{"formula": "Sn2Pb3SeTe4", "sg": "Cm", "xc": "PET-MAD-S 1.6 (machine-learned potential)", "wavenumber of the lowest-lying optical phonon at the Brillouin zone centre (negative if imaginary) [cm^-1]": 15.89}
{"formula": "SrCuSb", "sg": "P63/mmc", "xc": "DFT-r2SCAN", "wavenumber of the lowest-lying optical phonon at the Brillouin zone centre (negative if imaginary) [cm^-1]": 65.66}
{"formula": "C4HfSr", "sg": "C2/m", "xc": "DFT-PBEsol", "wavenumber of the lowest-lying optical phonon at the Brillouin zone centre (negative if imaginary) [cm^-1]": 93.74}
{"formula": "Al2PSb", "sg": "R3m", "xc": "DFT-r2SCAN", "wavenumber of the lowest-lying optical phonon at the Brillouin zone centre (negative if imaginary) [cm^-1]": 80.15}
{"formula": "Ba2O6RuTa", "sg": "Fm-3m", "xc": "SevenNet-0 (machine-learned potential)", "wavenumber of the lowest-lying optical phonon at the Brillouin zone centre (negative if imaginary) [cm^-1]": 104.1}
{"formula": "Hg2SeTe", "sg": "P-4m2", "xc": "DFT (LDA)", "wavenumber of the lowest-lying optical phonon at the Brillouin zone centre (negative if imaginary) [cm^-1]": 16.97}
{"formula": "HfTaN2", "sg": "P-6m2", "case": "at 8 GPa", "xc": "DFT-PBEsol", "wavenumber of the lowest-lying optical phonon at the Brillouin zone centre (negative if imaginary) [cm^-1]": 125.5}
{"formula": "cubic Ag2O", "sg": "Pn-3m", "xc": "DFT (LDA)", "wavenumber of the lowest-lying optical phonon at the Brillouin zone centre (negative if imaginary) [cm^-1]": 30.68}
{"formula": "Cu3In2Li", "sg": "P6_3/mmc", "xc": "MACE-MPA-0 (machine-learned potential)", "wavenumber of the lowest-lying optical phonon at the Brillouin zone centre (negative if imaginary) [cm^-1]": 31.75}
{"formula": "LaScO3", "sg": "P3m1", "case": "on the lattice of LaLuO3", "experiment": "LaScO3 (Pnma): refractive index = 2.11 (film, ellipsometry at 400 nm)", "xc": "DFT-PBEsol", "wavenumber of the lowest-lying optical phonon at the Brillouin zone centre (negative if imaginary) [cm^-1]": 124.3, "orientationally averaged electronic relative permittivity ε_r,∞": 5.011, "mean long-wavelength refractive index": 2.239, "optical birefringence (extraordinary minus ordinary)": -0.047}
{"formula": "GeBiSbTe4", "case": "sheet", "xc": "DFT-PBE", "wavenumber of the lowest-lying optical phonon at the Brillouin zone centre (negative if imaginary) [cm^-1]": 26.84}
{"formula": "AlGaIn2O6", "sg": "P-6m2", "xc": "MACE-MPA-0 (machine-learned potential)", "wavenumber of the lowest-lying optical phonon at the Brillouin zone centre (negative if imaginary) [cm^-1]": 86.29}